{"compound": "Tm2S3", "space_group": "Ia-3", "method": "PBE0", "remark": "4f levels left out", "calculated lowest direct bandgap [eV]": 3.90}
{"compound": "Sm4GaSbS9", "space_group": "Aea2", "system": "on the r2SCAN structure", "method": "PBE0", "remark": "4f levels left out", "calculated lowest direct bandgap [eV]": 3.81, "lab value": "optical gap 2.23 eV (orthorhombic)"}
{"compound": "chromium(III) oxide", "space_group": "R-3c", "method": "PBE0", "calculated lowest direct bandgap [eV]": 5.38, "lab value": "Cr2O3 (corundum, R-3c): smallest direct gap 3.2 eV (film, 300 K, UV-Vis-IR absorption)"}
{"compound": "NaInSe2", "space_group": "R-3m", "method": "revPBE+D3", "calculated lowest direct bandgap [eV]": 1.39}
{"compound": "EuGa2Se4", "space_group": "Fddd", "method": "r2SCANh", "calculated lowest direct bandgap [eV]": 1.49}
{"compound": "α-indium(I) chloride", "method": "HSE06+D3", "calculated lowest direct bandgap [eV]": 2.58}
{"compound": "chalcopyrite CdGeP2", "space_group": "I-42d", "system": "on the r2SCAN structure", "method": "G0W0@r2SCAN", "calculated lowest direct bandgap [eV]": 1.70, "lab value": "band gap 1.8 eV (0 K)"}
{"compound": "germanium", "method": "hybrid DFT (HSE06)", "calculated lowest direct bandgap [eV]": 0.72}
{"compound": "hexagonal La2O2S", "space_group": "P-3m1", "system": "on the r2SCAN structure", "method": "an optimally tuned hybrid with spin-orbit coupling", "calculated lowest direct bandgap [eV]": 5.10}
{"compound": "zinc-blende BeS", "space_group": "F-43m", "method": "B3LYP", "calculated lowest direct bandgap [eV]": 7.24}
{"compound": "scheelite yttrium lithium fluoride", "method": "SCAN", "calculated lowest direct bandgap [eV]": 8.87, "lab value": "band gap 10.48 eV"}
{"compound": "β-SrCN2", "space_group": "R-3m", "system": "on the r2SCAN structure", "method": "hybrid DFT (HSE06)", "calculated lowest direct bandgap [eV]": 5.37}